1. LaCu2Ge2 in I4/mmm: r2SCAN volume per atom 18.1 A^3/atom
2. Hg3SO4 in C2: r2SCAN+rVV10 volume per atom 17.6 A^3/atom
3. PtInAl in #166: r2SCAN volume per atom 19.5 A^3/atom
4. RbIO2F2 in #4: r2SCAN+rVV10 volume per atom 17.9 A^3/atom
5. ZnSi2As2 in P2221: r2SCAN volume per atom 22.0 A^3/atom
6. K2TlInS4 in #121: r2SCAN volume per atom 26.0 A^3/atom
7. Li2YSbS4 in #5: HSE06 volume per atom 20.7 A^3/atom
8. InSbO4 in #13: HSE06 volume per atom 12.0 A^3/atom
9. Pd2Al in #62: r2SCAN volume per atom 14.3 A^3/atom
10. ε1-Cu3Ge: r2SCAN volume per atom 12.4 A^3/atom
11. Sc2NiB2 in #65: r2SCAN volume per atom 12.3 A^3/atom
12. Na2BaSnS4 in #121: vdW-DF-cx volume per atom 26.1 A^3/atom
13. ThTe2I2 in #2: vdW-DF3-opt2 volume per atom 39.6 A^3/atom; vs experimental value: ThTe2I2 (C2/m): volume = 39.44 Å³/atom (diffraction)
14. Li2CaSnS4 in #121: r2SCAN volume per atom 21.5 A^3/atom
15. Sn2P2S6 in #148: optB86b-vdW volume per atom 24.0 A^3/atom; vs experimental value: Sn2P2S6 (P21/c): volume = 22.66 Å³/atom (diffraction)
16. MoAl3 in #71: r2SCAN volume per atom 15.0 A^3/atom; vs experimental value: MoAl3 (Cm): volume = 15.11 Å³/atom (diffraction)
17. CsAsF6 in #148: r2SCAN volume per atom 17.0 A^3/atom
18. YNiSi in #62: r2SCAN volume per atom 17.0 A^3/atom
19. Lu2Rh3Cd in #164: r2SCAN volume per atom 17.6 A^3/atom
20. LiCl3 in #12: r2SCAN+rVV10 volume per atom 21.5 A^3/atom
21. PtMoS in P4/nmm: r2SCAN+rVV10 volume per atom 15.9 A^3/atom
22. KNaGa2Al2 in #99: r2SCAN volume per atom 24.6 A^3/atom
23. Hf2H in #156: rev-vdW-DF2 volume per atom 15.7 A^3/atom
24. AlAsO4 in #109: HSE06 volume per atom 8.9 A^3/atom; vs experimental value: AlAsO4 (P3121): volume = 13.66 Å³/atom (diffraction)